Computed values

MoSrO3 in Imma, #74, +0.8% biaxial strain parallel to (001) by HSE03 => mean atomic volume 12.5 Å3/atom
SnAgNi2 in Ama2, #40, at p = 4 GPa by HSE => mean atomic volume 14.2 Å3/atom
gamma-H4NI by rev-vdW-DF2 => mean atomic volume 13.4 Å3/atom
Ga2AlB2As5 in Cm, Cm order with 50% unlike pairs by GGA-PBEsol => mean atomic volume 18.8 Å3/atom
C7H7N5O2S in P-1, #2 by r2SCAN+D3(BJ) => mean atomic volume 10.4 Å3/atom [observed: volume = 10.99 Å³/atom (296 K, diffraction)]
ordered Mg0.25Cd0.75S0.75Se0.25 in Pmm2, #25 by r²SCAN => mean atomic volume 20.4 Å3/atom
AlAg6Mg5 in Immm, #71 by PET-MAD-S 1.6 (machine-learned potential) => mean atomic volume 17.6 Å3/atom
Mo2MnMgO8 in P2, #3, +1% biaxial strain parallel to (010) by SevenNet-l3i5 (machine-learned potential) => mean atomic volume 11.8 Å3/atom
KNa5As2 in Immm by WC => mean atomic volume 30.9 Å3/atom
Lu2S3 in Pnma, #62, uniaxially strained by +1% along [001] by GGA-PBEsol => mean atomic volume 19.7 Å3/atom
HgAg2GeS2Te2 in C2, #5 by PET-OMat-S (machine-learned potential) => mean atomic volume 28.3 Å3/atom
Nb4Co3Ni3Ti2 in Pm by r²SCAN => mean atomic volume 13.6 Å3/atom